| Compound | Symmetry | System | Theory | Result | experiment |
|---|---|---|---|---|---|
| AgYbAs | P-62m, No. 189 | - | r²SCAN | compression modulus 73 GPa | - |
| HgCs$_2$O$_2$ | I4/mmm, No. 139 | - | HSE06 | theoretical direct gap E$_g$^dir 3.59 eV | - |
| hafnium diphosphide (HfP$_2$) | Pnma, No. 62 | - | r2SCAN+rVV10 | cell volume per atom 16 Å3/atom | - |
| ThCu$_2$BaSe$_4$ | C2/m, No. 12 | gap: HSE06, wavelength: 589, thickness: 500 | an independent-particle absorption spectrum (r2SCAN+rVV10, shifted to HSE06's gap) | theoretical optical absorption edge minus bandgap 0.55 eV; refractive index at a wavelength of 589 nm 2.98; optical anisotropy Δn (589 nm) 0.035 | - |
| La$_4$GeTeS$_2$Br$_2$ | R3m, No. 160 | start: r²SCAN | GW (G0W0@r2SCAN) | theoretical electronic band gap 0.8 eV | - |
| InNi$_3$Na$_4$O$_8$ | C2/m, No. 12 | - | r²SCAN | cell volume per atom 10 Å3/atom | - |
| Co$_3$O$_5$B | P2/m, No. 10 | - | r2SCAN+U | formation energy from the elements -1.6 eV/atom | - |
| GdRh5Tl4 | P4/m | - | r²SCAN | magnetization M 0.7 Bohr magnetons per atom | - |
| Tl2Ti(BO3)2 | R-3m | - | r2SCAN+rVV10 | crystal density 6.59 g/cm^3; cohesive energy E$_c$ 5.93 eV/atom | - |
| Al$_2$IrLi | Fm-3m, No. 225 | - | r²SCAN | cell volume per atom 14 Å3/atom | volume = 13.54 Å³/atom (diffraction) |
| BeFeMn$_3$B$_3$ | Pm, No. 6 | - | r²SCAN | cell volume per atom 9 Å3/atom | - |
| LaZnNTe | Pna21 | - | an optimally tuned hybrid (PBE-based, with a spin-orbit correction) | min. direct gap minus E$_g$ (optimally tuned hybrid DFT) 0.07 eV | - |
| HfSe$_2$S | Pnma, No. 62 | - | r2SCAN+rVV10 | magnetization M 0.0 Bohr magnetons per atom | - |
| Sn$_2$Bi$_2$Se$_2$S$_3$ | Pnma, No. 62 | - | r2SCAN+rVV10 | formation energy from the elements -0.4 eV/atom | - |
| GaAlGe2Te2 | P-3m1 | - | r²SCAN | cell volume per atom 29 Å3/atom | - |
| Mn4NBr5 | P-3m1 | - | r2SCAN+U+rVV10 | cell volume per atom 23 Å3/atom | - |
| NiFeY | P4/nmm, No. 129 | - | PBE | magnetization M 0.8 Bohr magnetons per atom | - |
| α-bismuth monoiodide | C2/m, No. 12 | - | r2SCAN+D4 | cell volume per atom 41 Å3/atom | volume = 39.31 Å³/atom (diffraction) |
| YCo5 | P6/mmm | double counting: fixed, kelvin: 600 | PBEsol+DMFT at 600 K with a fixed double counting, paramagnetic | band gap of the paramagnetic state from DMFT 0.0 eV; correlation-induced mass enhancement calculated with DMFT 2.2; Sommerfeld constant per formula unit calculated within DMFT 88.0 mJ/(mol K²); maximum persistent local magnetic moment along one axis in the paramagnetic state (DMFT) 0.8 μ_B; highest DMFT-calculated instantaneous local moment along the quantization axis 1.58 μ_B | - |
| sodium sulfide (Na$_2$S) | P6$_3$/mmc, No. 194 | - | r2SCAN+rVV10 | formation energy from the elements -1.2 eV/atom | Na2S (Fm-3m): formation enthalpy = -365 kJ/mol (298 K, thermochemical tables) |
| AlRbCl$_4$ | Pnma, No. 62 | - | r²SCAN | crystal density 2.30 g/cm^3; decomposition energy ΔE$_d$ (compound minus competing phases) -113 meV atom⁻¹; cohesive energy E$_c$ 3.64 eV/atom | - |
| TiCaN$_2$ | P4/nmm, No. 129 | - | evGW0 from r2SCAN | smallest direct gap from eigenvalue self-consistent GW0 2.31 eV | - |
| CsTlPb2F6 | Pmc21 | - | r2SCAN+rVV10 | modulus of rigidity 7 GPa; E-modulus 20 GPa | - |
| cadmium aluminum selenide (CdAl$_2$Se$_4$) | R-3m, No. 166 | - | HSE06 | theoretical direct gap E$_g$^dir 1.48 eV | CdAl2Se4 (I-4): band gap = 3.08 eV (13 K, optical energy gap) |
| RhV$_3$B$_4$ | Pmmm, No. 47 | - | PBE | compression modulus 264 GPa | - |
| La2FeAlO6 | R-3 | - | a test of r2SCAN+U's magnetic order (no splitting calculated) | mean AM spin splitting at the HSE06 level 0.000 eV | - |
| WMnNaCl$_6$ | P312, No. 149 | - | r2SCAN+U | magnetization M 0.0 Bohr magnetons per atom | - |
| ordered HgI$_{0.5}$Br$_{0.5}$ | I4mm, No. 107 | - | r2SCAN+D4 | crystal density 7.51 g/cm^3; decomposition energy ΔE$_d$ (compound minus competing phases) 4 meV atom⁻¹ | - |
| Tl2Pb3Se4 | P-3m1 | - | a Pourbaix diagram (r2SCAN+rVV10, with tabulated energies of ions and oxides) | worst-case fractional loss of atoms except O and H by dissolution or volatilisation at pH 7 for potentials from −0.7 to 0.7 V 100 %; volume ratio of oxygen-containing solid products to the parent phase at its least stable potential between −0.7 and 0.7 V at pH 7 0.0; maximum Pourbaix decomposition energy at pH 7 from −0.7 to 0.7 V 0.40 eV/atom | - |
| hexagonal cesium nickel fluoride | - | compare: structure | PBE against the same structure | energy with respect to the lower-energy polymorph reported for the trial (PBE) -9 meV atom⁻¹ | - |
| Sn$_2$PtMn$_5$ | Amm2, No. 38 | - | r²SCAN | crystal density 8.87 g/cm^3; decomposition energy ΔE$_d$ (compound minus competing phases) 54 meV atom⁻¹; cohesive energy E$_c$ 3.75 eV/atom; D(E$_F$) 0.50 per eV per atom | - |
| ZrVO$_7$P | R3m, No. 160 | - | r2SCAN+U | magnetization M 0.0 Bohr magnetons per atom | - |